First-principles data

## (100)-oriented Ti2RhSi2 surface (P4/mbm, no. 127), 12.2-Å-thick slab
MACE-MPA-0 (machine-learned potential) results
surface energy σ: 2.14 J/m^2

## L12 Fe3Pt (Pm-3m, no. 221)
LDA results
near-Fermi-level density of states (DOS, window half-width ≈ 0.4 eV): 1.581 states/eV per atom
spin polarization near EF: -1.25 %
maximum atom-resolved spin moment: 2.349 μB
experiment: ordered moment 2.7 μB (for Fe)